We ran DFT-r2SCAN on AlTiPt6 (No. 123) and found that its energy of formation is -0.86 eV/atom.
When Zn6TiO8 (Fm-3m) is calculated with DFT-HSE06, the theoretical smallest direct gap is 3.186 eV.
When Cu4TeSe5 (I4/m) is calculated with MACE-MPA-0 (machine-learned potential) (remark: without LO-TO splitting), the top optical phonon is 160 cm-1.
When 21H-SiC (No. 156) ((0001) plane strained biaxially by -1.5%) is calculated with DFT-PBEsol, the volume is 10.1 Å³/atom. In the lab, unstrained SiC (R3m) shows a volume of 10.36 Å³/atom (diffraction).
We ran DFT-r2SCAN on InSc2Ni (P4/mmm) and found that its density is 5.744 g/cm³, its mean distance to the nearest neighbour is 2.837 Å, its lattice constant a is 3.242 Å, its lattice constant c is 7.246 Å and its mean distance from the In site to its 12 nearest neighbours is 3.160 Å.
When WTiS4 (P-6m2) is calculated with r2SCAN+D3(BJ) (remark: without LO-TO splitting), the top optical phonon is 431 cm-1.
When SbNS2F6 (C2/m) (at 1 GPa) is calculated with B3LYP, the theoretical band gap is 3.91 eV.
We ran r2SCAN+rVV10 on SnMoSSe3 (No. 6) and found that its energy of formation is -0.44 eV/atom.
We ran DFT-PBEsol on Na5H4F (No. 166) ((0001) plane strained biaxially by -0.5%) and found that its theoretical smallest direct gap is 4.183 eV.
When Si2H2Cl4 (No. 14) is calculated with DFT-r2SCAN (remark: doubtful), the hole mass (harmonic mean over directions) is 5.884 m_e.
When La2Zn2Cu (No. 12) is calculated with PET-MAD-S 1.6 (machine-learned potential) (remark: doubtful: it relaxed to a cell whose proportions differ from the given one's by over 8%), the energy of formation is -0.32 eV/atom.
When V2Ir3Ag (P4/mmm) is calculated with DFT-PBEsol, the density of states within about 0.2 eV of the Fermi level is 1.071 states/eV per atom.
When In6PAs5 (No. 21) is calculated with DFT (LDA) (remark: doubtful: it includes the strain energy of another functional's geometry), the energy of formation is -0.20 eV/atom.
When WAu4 (No. 87) ([100] axis strained uniaxially by -1%) is calculated with DFT-PBEsol, the volume is 16.8 Å³/atom.
When CaZn2O3 (Immm) (on the lattice of SrZn2O3) is calculated with DFT-r2SCAN, the mean electron mass is 0.29 m_e.
When Hf3SSeTe4 (No. 156) ((0001) plane strained biaxially by +1.6%) is calculated with DFT-r2SCAN, the density of states within about 0.2 eV of the Fermi level is 0.125 states/eV per atom.
We ran DFT-r2SCAN on MgHg5SeTe5 (No. 156) ([1-100] axis strained uniaxially by -0.75%) and found that its energy relative to the unstrained cell is 0.172 meV/atom and its uniaxial stress, positive in tension is -0.245 GPa.
When MgMn4S4Te (No. 119) is calculated with MS2 (remark: doubtful: it includes the strain energy of another functional's geometry), the energy of formation is -0.77 eV/atom.
We ran DFT-PBEsol on Ag4Al (No. 166) and found that its bulk modulus is 115 GPa.
We ran DFT-PBEsol on ScPd2Cd (No. 225) and found that its elastic constant C44 is 63.82 GPa and its Poisson's ratio (Hill average) is 0.426.
We ran HSEsol on powellite (CaMoO4) ((100) plane strained biaxially by +0.8%) and found that its theoretical band gap is 4.98 eV. When unstrained CaMoO4 (tetragonal scheelite, I41/a) is measured, the band gap is 3.79 eV (powder, UV-vis diffuse reflectance).
We ran rev-vdW-DF2 on Zr3S2Se2Te2 (No. 156) (P3m1 atomic arrangement with 18% mixed pairs) and found that its density of states within about 0.4 eV of the Fermi level is 0.553 states/eV per atom.
When MoNb5Co4Ni2 (No. 44) is calculated with DFT-r2SCAN, the net moment is 0.43 μB/atom.
We ran PBEsol+DMFT on Ru3CrN4 (No. 166) (keeping the Ti3CrN4 lattice) and found that its largest lasting moment of a d shell in the paramagnet is 1.987 μB, its largest instantaneous moment of a d shell is 2.577 μB and its mass enhancement of the quasiparticles is 2.367.
We ran DFT (LDA) on SrAuAg (No. 12) and found that its theoretical band gap is 0.00 eV.
When PbBe3S3Se (Pmm2) is calculated with WC (remark: doubtful), the mean electron mass is 0.62 m_e.
We ran DFT-r2SCAN on K2MgCl2I2 (No. 139) (pressure: 1.5 GPa) and found that its onset of strong absorption (10 per μm) is 5.824 eV, its reflectance at 589 nm is 8.971 %, its refractive index at 589 nm is 1.855, its extinction coefficient at 589 nm is 0.000, its refractive index at 193 nm is 2.769 and its extinction coefficient at 193 nm is 0.407.
We ran DFT-PBEsol on BeMnS2 (I-42d) and found that its net moment is 0.00 μB/atom.
When Ca3In3Si2TaO14 (No. 150) is calculated with DFT-r2SCAN, the volume is 13.6 Å³/atom.
When K2GeBr6 (No. 87) is calculated with DFT-r2SCAN, the volume is 31.2 Å³/atom.
We ran DFT-PBEsol on Y4Sb3Bi (No. 65) and found that its energy of formation is -1.15 eV/atom.
When K3Ag3SbAs (No. 160) is calculated with r2SCAN+SOC, the volume is 29.4 Å³/atom.